First-principles data

(100) Cu3Ti-type Cu₃Sn surface, 4.3 Å film by PBEsol → work function 4.7 eV
ordered CsMg₀.₅Zn₀.₅F₃ (Fm3̄m, No. 225) by LDA → mean electron effective mass 0.47 electron masses
(110) PbSn₄Se₅ surface (I4/mmm, No. 139), 6.0 Å film by PBE → electron affinity 3.3 eV
ordered Al₀.₈₇₅In₀.₁₂₅Sb₀.₈₇₅As₀.₁₂₅ (Cm, No. 8) by PET-OMAD-S (machine-learned potential) → volume 29 Å³ per atom
(010) ordered Cd₀.₅Zn₀.₅Se surface (Cm, No. 8), 10.3 Å film by PBE → calculated band gap 1.6 eV [measured: bulk Cd0.5Zn0.5Se (alloy, F-43m): band gap 2.1 eV (experimental value quoted from Adachi's 2009 compilation)]
Ni₄BiAs₃P₄ (P1, No. 1) by PBEsol → formation energy -0.3 eV per atom
ordered Mg₀.₅Cd₀.₅Sn₀.₅Ge₀.₅O₃ (R3, No. 146) by PBEsol → density 6.397 g/cm³, mean distance to the nearest neighbour 1.973 Å, lattice constant a 5.257 Å, lattice constant c 13.80 Å, mean distance from Mg to its 6 nearest neighbours 2.101 Å, mean distance from Cd to its 6 nearest neighbours 2.332 Å
GaAl₂Sb₃ (P3m1, No. 156) by PBEsol → formation energy -0.1 eV per atom
(112̄0) ordered Cd₀.₅Zn₀.₅S₀.₅Se₀.₅ surface (P3m1, No. 156), 6.2 Å film by PBE → ionization potential 6.0 eV
TaSiC₂ (P6₃mc, No. 186) by PET-MAD-S 1.6 (machine-learned potential) → shear modulus (Hill average) 107.8 GPa, Young's modulus (Hill average) 276.1 GPa, elastic constant C11 363.2 GPa, elastic constant C12 90.89 GPa, elastic constant C13 145.6 GPa, elastic constant C33 404.3 GPa
ordered Cs₀.₅K₀.₅Br (R3̄m, No. 166), neutral Oᵢ, 28-atom cell, from the pure elements by PBE+D3 → formation energy 0.8 eV
(100) Sr₄CuCoN₄ surface (C2/m, No. 12), 18.6 Å film by r²SCAN → mean distance to the nearest neighbour 2.092 Å, distance between the film's outermost nuclei 16.35 Å, shortest distance between two atoms 1.666 Å
(100) polar orthorhombic ZrO₂ surface, 8.0 Å film by PBE → ionization potential 7.1 eV
Janus PtSSe, two-dimensional crystal, 2 layers by rev-vdW-DF2 → calculated smallest direct gap 0.996 eV
ferroelectric LiTaO3 (R3c), (11-20) surface, 5.2 Å film by r²SCAN → electron affinity 2.4 eV
PbFI, Au substituting for Pb in a sheet, under +1.5% of biaxial strain in its plane, 1 in 8 by PBE (remark: doubtful) → work function 5.6 eV
(101) Cu₂TlTe₂ surface (I4/mmm, No. 139), 7.8 Å film by PBE → density of states within about 0.2 eV of the Fermi level 0.417 states/eV per atom
Cs2PbSnI6 (Pmc21) by revPBE (remark: doubtful: it includes the strain energy of another functional's geometry) → formation energy -1.0 eV per atom
(010) Cu₂Al₅ surface (P1̄, No. 2), 5.7 Å film by PBE+D3(BJ) → work function 4.2 eV
Si₃C (P4̄m2, No. 115), P_Si (next to 2 C), 8.33% P by PBE+D4 → density of states within about 0.4 eV of the Fermi level 0.144 states/eV per atom
(010) PdAuSn₈ surface (C222, No. 21), 11.5 Å film by PBEsol → work function 4.1 eV
Si₆C₅Ge (P31m, No. 157), neutral Vac_Si (site 3 of 3), 36-atom cell by HSE06 → calculated widest gap near the Fermi level 1.225 eV, calculated gap between filled and empty levels 0.146 eV
ordered Na₀.₂₅Li₀.₇₅H (Pm3̄m, No. 221) by PW91 (remark: doubtful: it includes the strain energy of another functional's geometry) → energy of mixing from NaH and LiH in the Fm-3m structure 58.44 meV/atom
PtPdTe₂Se₂ (Pm, No. 6), neutral Te_Pd, 24-atom cell, from the pure elements by LDA (remark: doubtful: it includes the strain energy of another functional's geometry) → formation energy 0.9 eV